Simulation summary

formula; space group; case; measured; method; remark; result
tungsten tantalum titanium carbide (WTaTiC₃); No. 174; -; -; r²SCAN+SOC; -; density of states N(E) averaged over approximately EF ± 0.2 eV 0.863 states/eV per atom
VNbMgO₂F₈; No. 8; -; -; r²SCAN+rVV10; -; calculated direct band gap 3.133 eV
Cs2OsO2Br4; C2/m; -; -; BEEF-vdW; -; atomic volume 35.5 A^3/atom
CsSnH2Br; Cm; -; -; DFT-r2SCAN; -; total (electronic + ionic) dielectric constant 11.2
magnesium lithium vanadium oxide (MgLiVO₄); No. 63; at 2.5 GPa; MgLiVO4 (Cmcm) at ambient pressure: band gap 3.43 eV (powder, UV-Vis diffuse reflectance); DFT-r2SCAN; -; calculated VBM–CBM gap 3.76 eV
intermetallic TiPd₂Cu; No. 139; on the lattice of HfPd2Cu; -; DFT-r2SCAN; -; calculated VBM–CBM gap 0.00 eV
bismuth oxyfluoride; No. 186; -; BiOF (P4/nmm): volume 14.66 Å³/atom (diffraction); optPBE-vdW; -; atomic volume 14.7 A^3/atom
hafnium tantalum tungsten carbide (HfTaW₂C₄); No. 65; -; -; SevenNet-l3i5 (machine-learned potential); -; incompressibility 308 GPa
Au₂Ni₄MnMgN₂; No. 139; -; -; DFT-HSE06; "not the ground state; doubtful"; "Hill shear modulus 71.15 GPa; Young's modulus (Voigt–Reuss–Hill average) 184.8 GPa; ω_max(Γ) of the simulation cell 653.4 1/cm; mixing enthalpy with respect to P4/mmm MgNi₂AuN and P4/mmm MnNi₂AuN -38.16 meV/atom; ν (Hill average) 0.299; longitudinal sound velocity vl (polycrystalline) 4.951 km s⁻¹"
MoCs₂O₂S₂; No. 15; -2.4% biaxial strain in the (001) plane; -; vdW-DF; -; calculated VBM–CBM gap 2.13 eV
intermetallic Ir₃Ru; No. 221; -; -; DFT-r2SCAN; -; "dimensionless electron–phonon coupling λel-ph 0.459; electronic MFP λe (T = 300 K) 7.665 nm"
Sc₃GeTe₂; No. 164; -; -; DFT-PBEsol; -; "density of states N(E) averaged over approximately EF ± 0.2 eV 0.411 states/eV per atom; Hill shear modulus 41.69 GPa; Young's modulus (Voigt–Reuss–Hill average) 104.6 GPa; C11 126.8 GPa; C12 37.81 GPa; C13 51.38 GPa"
In₂Cu₂SO₃; No. 8; -; -; DFT-r2SCAN; doubtful: the cells may differ in a second way, such as a distortion that only some of them made, so their differences needn't come from the stated change; "hole effective mass (harmonic mean over directions) 1.543 m_0; ω_max(Γ) of the simulation cell 596.8 1/cm; mixing enthalpy with respect to R3̄m CuInO₂ and R3̄m CuInS₂ 84.68 meV/atom"
zinc-blende BeSe; F-43m; -2.4% biaxial strain in the (111) plane; -; GFN1-xTB (tight binding); -; atomic volume 16.3 A^3/atom
indium gallium arsenide (In₃Ga₄As₇); No. 160; -; -; DFT-HSE06; -; calculated direct band gap 0.540 eV
ordered In₀.₂Al₀.₈P; No. 44; +2.25% shear strain between [100] and [001]; -; r²SCANh; -; calculated VBM–CBM gap 2.21 eV
ordered Al₀.₅In₀.₅NbO₄; No. 8; -; -; DFT-PBEsol; -; "average high-frequency dielectric constant 4.349; isotropically averaged refractive index n(λ → ∞) 2.085"
Y3Mg2Al; P4/mmm; -; -; SevenNet-l3i5 (machine-learned potential); without LO-TO splitting; maximum zone-center phonon frequency (no LO-TO splitting) 241 1/cm
beryllium oxide; No. 223; -; BeO (wurtzite, P63mc): band gap 10.63 eV (77 K, direct); PBEsol+D3(BJ); -; calculated VBM–CBM gap 5.16 eV
Ba₂Zn₂SiAl; No. 187; -; -; HSEsol; -; calculated VBM–CBM gap 0.00 eV
intermetallic CaAu₂; No. 74; -; volume 21.88 Å³/atom (diffraction); DFT-PBEsol; -; atomic volume 21.7 A^3/atom
AlGa₂NP₂; No. 44; -; -; PET-OMAD-S+D3(BJ) (machine-learned potential); -; incompressibility 112 GPa
HfSi; Cmcm; -; HfSi (Pnma): volume 16.97 Å³/atom (diffraction); rMS-RPBEl; -; atomic volume 16.9 A^3/atom
platinum indium phosphide (Pt₅InP); No. 123; -; -; DFT-r2SCAN; without LO-TO splitting; maximum zone-center phonon frequency (no LO-TO splitting) 338 1/cm